DFT results

Calculations on Y2ScInN4 in Pmm2 with DFT-HSE06 yield a theoretical band gap of 1.84 eV.
With DFT-HSE06, we obtain for ZnSe (zinc(II) selenide) in P6₃mc, hexagonal a theoretical band gap of 2.34 eV. Experiment gives ZnSe (cubic, F-43m) a band gap of 2.67 eV (300 K).
Calculations on an isolated sheet of Ge₄Se₃Te with HSEsol yield a theoretical band gap of 1.11 eV.
With DFT-PBEsol, we obtain for Ge₄SiC₅ in Cm, monoclinic (+1.5% strain along [010], no Poisson relaxation) a theoretical band gap of 0.00 eV.
Calculations on rock-salt HgO in Fm-3m (at 4 GPa) with DFT-HSE06 yield a theoretical band gap of 0.00 eV. Experimentally, HgO (Pnma) at ambient pressure has a band gap of 2.2 eV (at an unstated temperature).
With HSE06+D3, we obtain for C₂F₆Se in P2₁/m, monoclinic (P = 3 GPa) a theoretical band gap of 4.40 eV.
With DFT-PBEsol, we obtain for V2WFe2 in R-3m a theoretical band gap of 0.00 eV.
Calculations on Mg₂PdO₃ in Immm, orthorhombic (strained +6.75% in shear between [100] and [010]) with mBEEF yield a theoretical band gap of 0.00 eV.